hybrid DFT (HSE06) gives Al2Mg2Se5 (space group P-3m1) a theoretical E_gap of 2.1 eV.

hybrid DFT (HSE06) predicts that FeMnCsSe3 (space group C222_1) has a theoretical E_gap of 1.6 eV.

DFT (r2SCAN) predicts that Ce3Si5 (space group P-62m) has a theoretical E_gap of 0.0 eV.

DFT-PBE gives CuBa2NaO4 (space group I4/mmm) a theoretical E_gap of 0.6 eV.

DFT (r2SCAN) gives Mn2CoKO6 (space group P6_3/mcm) a theoretical E_gap of 2.0 eV.

hybrid DFT (HSE06) gives IrMgSr2O6 (space group C2/m) a theoretical E_gap of 1.5 eV.

r2SCAN+D3 gives Ti2N2BrCl (space group Pmm2) a theoretical E_gap of 0.9 eV.

hybrid DFT (HSE06) predicts that Mn2CoLi4N3 (space group C2) has a theoretical E_gap of 1.4 eV.

r2SCAN+rVV10 predicts that Ba3SiO (space group Pm-3m) has a theoretical E_gap of 0.0 eV. When Ba3SiO (orthorhombic inverse perovskite, Pnma) is measured, the band gap is 0.62 eV (ceramic, 300 K, diffuse reflectance).

DFT (r2SCAN) predicts that InAuLa2 (space group Fm-3m) has a theoretical E_gap of 0.0 eV.

r2SCAN+rVV10 gives molybdenum(IV) sulfide (MoS2) (space group R-3m) a theoretical E_gap of 1.2 eV.

r2SCAN+U gives Na7Fe6O13 (space group R-3) a theoretical E_gap of 0.5 eV.